cubic ZnSe
functional: DFT-PBEsol
volume per atom: 22 Å^3/atom
expt.: volume 22.76 Å³/atom (diffraction)

wurtzite InN, at 3 GPa
functional: TPSS
volume per atom: 16 Å^3/atom
expt.: InN (P63mc) at ambient pressure: volume 15.39 Å³/atom (diffraction)

tetragonal In₂BP₂As (#119)
functional: vdW-DF-C09
volume per atom: 21 Å^3/atom

L10 AgPd
functional: PET-OMAD-S (machine-learned potential)
volume per atom: 15 Å^3/atom

cubic Ca₂MgWO₆ (#225)
functional: vdW-DF2
volume per atom: 13 Å^3/atom
expt.: Ca2MgWO6 (P21/c): volume 11.60 Å³/atom (293 K, diffraction)

cubic Ir₂P (#225)
functional: PET-OMAD-S (machine-learned potential)
volume per atom: 14 Å^3/atom
expt.: volume 14.19 Å³/atom (diffraction)

ThCr2Si2-type YIr₂Si₂
functional: DFT (r2SCAN)
volume per atom: 16 Å^3/atom
expt.: YIr2Si2 (P4/nmm): volume 16.12 Å³/atom (293 K, diffraction)

rhombohedral Nb₃CN (#160)
functional: PET-OMat-S (machine-learned potential)
volume per atom: 13 Å^3/atom

Ti2Mo (P-3m1)
functional: DFT-PBE
volume per atom: 16 Å^3/atom

tetragonal AlB₂P₂As (#119), ε_[001] = +0.5%, uniaxial
functional: DFT (LDA)
volume per atom: 15 Å^3/atom

8H-SiC (#186), initialized in form 1 of P63mc
functional: PET-OMat-S (machine-learned potential)
volume per atom: 10 Å^3/atom
expt.: volume 10.34 Å³/atom (8-layer polytype, diffraction)

HfTaNbN3 (I4mm)
functional: DFT-PBEsol
volume per atom: 11 Å^3/atom

tetragonal AlBN₂ (#115)
functional: PET-OMat-S+D3(BJ) (machine-learned potential)
volume per atom: 8 Å^3/atom

tetragonal TiRuAgCu (#119)
functional: PET-MAD-S 1.6 (machine-learned potential)
volume per atom: 14 Å^3/atom

B1 NaI
functional: DFT-PBE
volume per atom: 35 Å^3/atom
expt.: volume 33.90 Å³/atom (diffraction)

HfSiC2 (P-4m2), -1% biaxial strain in the (001) plane
functional: DFT-PBEsol
volume per atom: 13 Å^3/atom